{"compound": "CsNa3Li12Ge4O16", "space_group": "I4/m, #87", "method": "r2SCAN meta-GGA", "formation energy relative to the convex hull [meV atom⁻¹]": 1, "cohesive energy (E_coh) [eV atom⁻¹]": 4.41, "density ρ [g cm⁻³]": 3.44}
{"compound": "Ti7S12", "space_group": "P-1, #2", "method": "r2SCAN meta-GGA", "elastic stiffness constant C11 [GPa]": 159, "elastic stiffness constant C12 [GPa]": 34.5, "elastic stiffness constant C13 [GPa]": 26.7, "elastic stiffness constant C22 [GPa]": 159, "elastic stiffness constant C23 [GPa]": 29.4, "elastic stiffness constant C33 [GPa]": 92.1}
{"compound": "Sr2BiO4", "space_group": "Pbam", "method": "r2SCAN meta-GGA", "ε″ (interband, 3 eV)": 2.3, "ε″ (interband, 5 eV)": 3.8}
{"compound": "YZrTe3", "space_group": "C2/m, #12", "method": "HSE06 hybrid DFT", "calculated band gap [eV]": 0.00}
{"compound": "iron orthogermanate (Fe2GeO4)", "space_group": "I4_1/a, #88", "method": "HSE06 hybrid DFT", "maximum absolute local magnetic moment on Fe (atomic-sphere integration) [μB]": 3.48, "measured": "Fe2GeO4 (Fd-3m): ordered moment = 4.05 μB (for Fe, the largest amplitude of a modulated moment, at 1.8 K, by neutron diffraction, on a powder)"}
{"compound": "Rb2CdGeTe4", "space_group": "I-42m, #121", "method": "r2SCAN+rVV10", "principal EFG component Vzz at the Ge site [×10²¹ V/m²]": -0.82, "EFG asymmetry parameter η at the Ge site": 0.00, "magnitude of e²qQ/h at the Ge site [MHz]": 3.89, "highest-frequency Ge NQR line [MHz]": 0.649, "principal EFG component Vzz at the Te site [×10²¹ V/m²]": 51.8, "EFG asymmetry parameter η at the Te site": 0.61}
{"compound": "Ir2MoIn", "space_group": "P4/mmm, #123", "method": "r2SCAN meta-GGA", "worst-axis resistivity scaling figure of merit ρ0 × λ [×10⁻¹⁶ Ω m²]": 9.69}
{"compound": "Y(CO3)2", "space_group": "I-42d", "method": "r2SCAN meta-GGA", "total magnetic moment per atom [μB/atom]": 0.11}
{"compound": "La3GaO6", "space_group": "Cmc21", "method": "r2SCAN meta-GGA", "electron effective mass along [100] [m0]": 0.63, "electron effective mass along [010] [m0]": 0.72, "electron effective mass along c [m0]": 0.85}
{"compound": "MnIn2CrO6", "space_group": "P1, #1", "method": "r2SCAN+U shifted to the HSE06 gap", "threshold energy for direct absorption of 1 per micrometer [eV]": 2.85, "calculated optical absorption onset relative to Eg [eV]": 0.28, "threshold energy for direct absorption of 10 per micrometer [eV]": 3.25, "α_direct at λ = 589 nm [per μm]": 0.00, "ideal PCE at 0.5 μm absorber thickness (direct transitions only) [%]": 5.9}
{"compound": "Li3Co(CO3)(PO4)", "space_group": "P2_1/m, #11", "method": "r2SCAN+U", "formation energy relative to the convex hull [meV atom⁻¹]": 52, "density ρ [g cm⁻³]": 2.99}
{"compound": "Cu2Zn7Ga2", "space_group": "C2/m, #12", "method": "r2SCAN meta-GGA", "Cu-3d N(EF) per eV per Cu atom": 0.089, "Zn-3d N(EF) per eV per Zn atom": 0.007, "Ga-4s N(EF) per eV per Ga atom": 0.11, "Ga-4p N(EF) per eV per Ga atom": 0.30}